When Ga3Al4As7 (R3m) is calculated with r²SCAN, the calculated band gap is 1.47 eV.
We ran DFT-LDA on Ge₃PtSe₄Te₄ (Cm) (remark: doubtful: it includes the strain energy of another functional's geometry) and found that its excess enthalpy over a mechanical mixture of P21/m PtSeTe and P21/m GeSeTe is 3.268 meV atom⁻¹.
We ran GGA-PBEsol on As₄CuZr₂ (P-4m2) (+1.5% equibiaxial strain in (001)) (remark: without LO-TO splitting) and found that its highest Γ-point phonon frequency is 248 1/cm.
When Ge₂N₂O (Cmc2₁) (+2% strain along the [010] axis, no transverse cell relaxation) is calculated with HSE, the calculated Eg (direct) is 4.423 eV.
We ran MACE-MPA-0 (machine-learned potential) on Au₄Ba₂GaIn₂Zn (C222) (-1% equibiaxial strain in (001)) and found that its frequency of the lowest Γ-point optical mode (negative values denote imaginary frequencies) is 26.31 1/cm.
When Ba₂CuPd (R3m) is calculated with HSE, the near-Fermi-level density of states (DOS, window half-width ≈ 0.2 eV) is 0.707 states/eV per atom.
When ordered Sn₀.₂₅Si₀.₇₅ (P-6m2) (keeping the GeSi₃ lattice) is calculated with HLE17, the near-Fermi-level density of states (DOS, window half-width ≈ 0.2 eV) is 0.090 states/eV per atom.
We ran GGA-PBEsol on Ag₃Pd₂ (R-3m) (remark: without LO-TO splitting) and found that its highest Γ-point phonon frequency is 202 1/cm.
When wurtzite MgSe (P6₃mc) (+0.75% equibiaxial strain in (11-20)) is calculated with r²SCAN+rVV10, the E_strained − E_unstrained is 0.662 meV atom⁻¹ and the mean in-plane stress σ∥ (positive = tensile) is 0.547 GPa.
When NbNiSn (F-43m) (at 1.5 gigapascals) is calculated with HSE12s, the near-Fermi-level density of states (DOS, window half-width ≈ 0.2 eV) is 0.714 states/eV per atom and the ⟨vF⟩ is 3.640 10⁵ m/s.
When Ag₂Sn₂Sr (I4/mmm) is calculated with WC, the calculated band gap is 0.00 eV.
When wurtzite CdS is calculated with DD-r²SCANH, the calculated Eg (direct) is 2.551 eV. Experiment gives it a band gap of 2.5 eV (wurtzite, bulk).
When Pt₂SiTi₃ (P4/mmm) is calculated with DFT-LDA, the frequency of the lowest Γ-point optical mode (negative values denote imaginary frequencies) is 69.39 1/cm.
We ran rev-vdW-DF2 on Cu₂In₂MgS₅ (Cm) (+4.5% equibiaxial strain in (010)) and found that its calculated band gap is 0.00 eV.
When Ge₄SiSn (Cm) is calculated with GGA-PBEsol, the V/N is 24.1 A^3/atom.
We ran r²SCAN on Co₂Ni₂SnY (Cmmm) and found that its ρ_calc is 7.882 g/cm^3, its average nearest-neighbour interatomic distance is 2.539 Å, its unit-cell parameter a is 4.955 Å, its b is 9.160 Å, its unit-cell parameter c is 4.112 Å and its Ni–neighbour distance averaged over the 8 closest atoms is 2.498 Å.
When 2H delafossite AlCuO₂ is calculated with PET-OMAD-S (machine-learned potential), the V/N is 9.9 A^3/atom. As measured, it has a volume of 9.99 Å³/atom (diffraction).
When ordered Sn₀.₁₂₅Ge₀.₇₅Si₀.₁₂₅ (P3m1) is calculated with PET-MAD-S 1.6 (machine-learned potential), the V/N is 24.1 A^3/atom.
We ran HSE on Hf2AlSi2 (Immm) and found that its formation energy per atom is -0.69 eV atom⁻¹.
When In2Al2PAs3 (Cm) is calculated with GGA-PBEsol (remark: doubtful), the total (electronic + ionic) dielectric constant is 13.4.
When Al₃CuIrNiZr₃ (P-6) is calculated with GGA-PBEsol, the elastic constant C33 is 188.3 GPa, the elastic constant C44 is 104.6 GPa, the isotropic Poisson ratio (VRH) is 0.292, the polycrystalline longitudinal sound velocity is 5.719 km s⁻¹, the transverse sound velocity vt of the polycrystalline aggregate is 3.102 km s⁻¹ and the ΘD (elastic) is 406.4 K.
We ran PET-OMat-S (machine-learned potential) on SrCuO2 (Cmcm) and found that its frequency of the lowest Γ-point optical mode (negative values denote imaginary frequencies) is 82.80 1/cm.
We ran r²SCANh on Au₂F₅OP (Imm2) (keeping the Ag₂POF₅ lattice) and found that its calculated Eg (direct) is 2.148 eV.
We ran AM05 on InZn (I41/amd) and found that its near-Fermi-level density of states (DOS, window half-width ≈ 0.2 eV) is 0.348 states/eV per atom and its ⟨vF⟩ is 15.46 10⁵ m/s.
When CCu₂Ni₆ (Fm-3m) is calculated with revTPSS, the near-Fermi-level density of states (DOS, window half-width ≈ 0.2 eV) is 1.012 states/eV per atom.
When Pd2PtSn (P4/mmm) is calculated with optB88-vdW, the V/N is 16.5 A^3/atom.
We ran HISS on Cu₂SSiTe₃Zn (Cm) and found that its hole conductivity effective mass (directional harmonic mean) is 0.318 m_e, its G_VRH is 30.65 GPa, its VRH Young's modulus is 78.80 GPa, its isotropic Poisson ratio (VRH) is 0.286, its polycrystalline longitudinal sound velocity is 4.332 km s⁻¹ and its transverse sound velocity vt of the polycrystalline aggregate is 2.373 km s⁻¹.
We ran SevenNet-l3i5 (machine-learned potential) on BiCu₂LaO₂Se₂ (P4mm) and found that its frequency of the lowest Γ-point optical mode (negative values denote imaginary frequencies) is 29.96 1/cm.
When Ga₂TaTi₄V (I4/mmm) (+1% equibiaxial strain in (001)) is calculated with GGA-PBEsol, the frequency of the lowest Γ-point optical mode (negative values denote imaginary frequencies) is 69.94 1/cm.
When rhombohedral AlLaO₃ (R-3c) is calculated with r²SCAN, the unit-cell parameter a is 5.368 Å, the unit-cell parameter c is 13.11 Å, the ρ_calc is 6.513 g/cm^3 and the average nearest-neighbour interatomic distance is 2.027 Å. Measurements on AlLaO3 (R-3c) find a = 3.79 Å (rhombohedrally distorted perovskite, pseudo-cubic cell) and a density of 6.51 g/cm³ (pseudocubic perovskite, single crystal, 298 K).
When MgSi₂Y₃ (P4/mmm) is calculated with GGA-PBEsol, the V/N is 22.7 A^3/atom.
When InGa3P3Sb (Pm) (+2.25% shear strain between [010] and [100]) is calculated with r²SCAN, the frequency of the lowest Γ-point optical mode (negative values denote imaginary frequencies) is 49.45 1/cm.